Calculated properties

PbGeSe2Te, sheet by MACE-MPA-0 (machine-learned potential) (remark: doubtful: it includes the strain energy of another functional's geometry) -> formation energy -0.17 eV per atom
Sc3In2N5 in I4/mmm by DFT (PBEsol) (remark: doubtful: the gap is so narrow that the bands may be inverted) -> electron band mass 0.24 m0
Sn2SSe in P4/mmm, #123, keeping the Cd2SSe lattice by DFT (LDA) -> softest optical mode frequency at q = 0 (negative if unstable) 47.21 cm-1
NaLiTaNbO6 in R3, +0.5% uniaxial strain along [1-100] by RPBE -> hole effective mass (harmonic mean over directions) 3.506 m0
GaAs in P63/mmc, #194, 1.5 GPa by r²SCAN+rVV10 (remark: doubtful: it relaxed to a cell whose proportions differ from the given one's by over 8%) -> cell volume per atom 24.8 Å^3/atom [measured: GaAs (F-43m) at ambient pressure: volume = 22.59 Å³/atom (diffraction)]
Cs2NaMnF6 in Fm-3m, #225 by DFT (PBE) -> cell volume per atom 17.4 Å^3/atom
Na2Ba6TaBiO12 in R-3, #148 by DFT (LDA) (remark: doubtful) -> hole effective mass (harmonic mean over directions) 3.500 m0
ZnSiO3 in C2/m, #12, -2.25% uniaxial deformation along [010] by PET-OMat-S (machine-learned potential) -> strain energy per atom 4.849 meV atom⁻¹, uniaxial stress (tension positive) -7.096 GPa
InBPSb in Pmm2, #25 by SCAN -> electronic DOS in a window of about ±0.2 eV centered on the Fermi energy 0.424 states/eV per atom, average vF 7.057 10⁵ m/s
SiGe3O8 in C2, #5, +1% uniaxial deformation along [010] by DFT (r2SCAN) -> electron band mass 0.49 m0
hcp Cu by PBE+D3(BJ) -> electronic DOS in a window of about ±0.2 eV centered on the Fermi energy 0.307 states/eV per atom, average vF 10.62 10⁵ m/s
AuInI4 in P-3m1, #164 by DFT (LDA) -> electronic DOS in a window of about ±0.4 eV centered on the Fermi energy 0.754 states/eV per atom